Calculated properties

PBE predicts that a neutral S-on-W antisite in a sheet of WS2 (36-atom cell) has a height between the outermost atoms of 3.169 Å, a mean outward shift of the defect site's first shell of neighbours of 0.064 Å and a largest shift of a host atom of 0.107 Å.
r2SCAN predicts that Cs_Ac in fcc Ac (12.5% Cs) has a lattice constant a of 5.760 Å, a mean distance from the doped site to its 12 nearest neighbours of 4.073 Å and a change in volume per atom of 3.515 %.
PBE+D3(BJ) predicts that Sb substituting for S in a sheet of B6C3SeS2 (1 in 6) (remark: doubtful: the moment doesn't fit the electron count, so bands are partly filled on this k-mesh) has a net spin moment of the cell of 0.555 μB and a largest spin moment on one atom of 0.081 μB.
PBEsol predicts that a (110) slab of B2 CoAl [Pm-3m] (6.0 Å film) has a surface energy of 2.46 J/m².
revPBE predicts that the (11-20) surface of NaBiSSe [R3m] (8.3 Å film) has an electron affinity of 3.01 eV.
PBE gives Li4TaBiNb2O12 [R3] (remark: doubtful: it includes the strain energy of another functional's geometry) a formation energy of -2.24 eV per atom.
rev-vdW-DF2 predicts that the (100) surface of SnPbGe2 [Pmn21] (4.4 Å film) has an electron affinity of 4.32 eV.
r²SCAN+rVV10 gives a (11-20) slab of WSiC2 [P3m1] (7.7 Å film) an ionization potential of 4.87 eV.
HSE03 gives a (100) slab of FeCoSi2 [P21] (4.4 Å film) a net magnetic moment of 0.67 μB per atom.
r2SCAN gives a (001) slab of hübnerite (MnWO4) (7.5 Å film) a net magnetic moment of 0.83 μB per atom.
SevenNet-l3i5 (machine-learned potential) predicts that a (100) slab of NbWSi4 [C2/m] (12.1 Å film) has a surface energy of 1.61 J/m².
PBEsol gives AlIn2B3N6 [Cm] a volume of 10.6 Å³ per atom.
PBEsol gives a (100) slab of InGa2Sb3 [I-4m2] (8.8 Å film) a surface energy of 0.51 J/m².
PBEsol predicts that As_Se in CdSe [Cmc21] (under -0.8% of biaxial strain in the (11-20) plane, 12.5% As) has a lattice constant a of 4.316 Å, a lattice constant b of 7.402 Å, a lattice constant c of 6.975 Å, a mean distance from the doped site to its 4 nearest neighbours of 2.574 Å and a change in volume per atom of -0.429 %.
PBE predicts that Co3Al2Fe [P-3m1] has a resistivity times mean free path, ρλ (mean over directions) of 17.93 10⁻¹⁶ Ω m², a resistivity times mean free path, ρλ (in the basal plane) of 15.78 10⁻¹⁶ Ω m² and a resistivity times mean free path, ρλ (along c) of 24.64 10⁻¹⁶ Ω m².
LAK gives Ti4W2NbMoSi8 [Amm2] a density of states within about 0.4 eV of the Fermi level of 0.388 states/eV per atom.
HSE06@PBE predicts that a (110) slab of K2RbCl3 [I4/mmm] (12.7 Å film) has a calculated band gap of 6.18 eV.
PBEsol gives TiGeSi [C2/c] a density of states within about 0.2 eV of the Fermi level of 0.358 states/eV per atom.
PBEsol+D3(BJ) gives a (110) slab of GeS2-II (9.8 Å film) (remark: doubtful: it includes the strain energy of another functional's geometry) a surface energy of 0.81 J/m².
PBEsol predicts that Ga2Al2SiO8 [C2/m] has a volume of 10.2 Å³ per atom.
LDA predicts that the (010) surface of HfZrWN3 [Imm2] (4.5 Å film) (remark: doubtful: it includes the strain energy of another functional's geometry) has a surface energy of 1.77 J/m².
PBEsol predicts that LuInTa2O8 [P2] has a calculated band gap of 3.60 eV.
PBEsol gives a (11-20) slab of wurtzite MgSe (8.4 Å film) an ionization potential of 6.36 eV.
SevenNet-l3i5 (machine-learned potential) predicts that Va_In^{0} (site 6 of 6) in In6P5Sb [P1] (36-atom cell, from the pure elements) has a formation energy of 2.65 eV.
RPBE gives Va_As^{0} in Al3PAs2 [I-4m2] (54-atom cell) (remark: doubtful: the moment doesn't fit the electron count, so bands are partly filled on this k-mesh) a net spin moment of the cell of 0.556 μB and a largest spin moment on one atom of 0.088 μB.
PBEsol gives K2S3 [Cmc21] a volume of 26.2 Å³ per atom. Experiment gives it a volume of 27.08 Å³/atom (diffraction).
r2SCAN predicts that ordered Zn0.75Cd0.25Se0.5S0.25Te0.25 [Pmm2] has a formation energy of -0.76 eV per atom.
PBEsol predicts that baddeleyite TiO2 has a shortest distance between two atoms of 1.871 Å.
PBEsol predicts that a sheet of ScSbSTe2 [R3m] (3 layers) (remark: doubtful: it includes the strain energy of another functional's geometry) has a cleavage energy of 0.56 J/m².
PBEsol predicts that KO4Br [I41/a] has a mean electron effective mass of 0.84 electron masses.
HSEsol gives Sn3SiO8 [Cmmm] a calculated widest gap near the Fermi level of 2.983 eV and a calculated gap between filled and empty levels of 2.983 eV.
WC predicts that ordered Al0.5In0.5GaO3 [R3] (remark: doubtful) has a hole mass (harmonic mean over directions) of 1.465 m_e.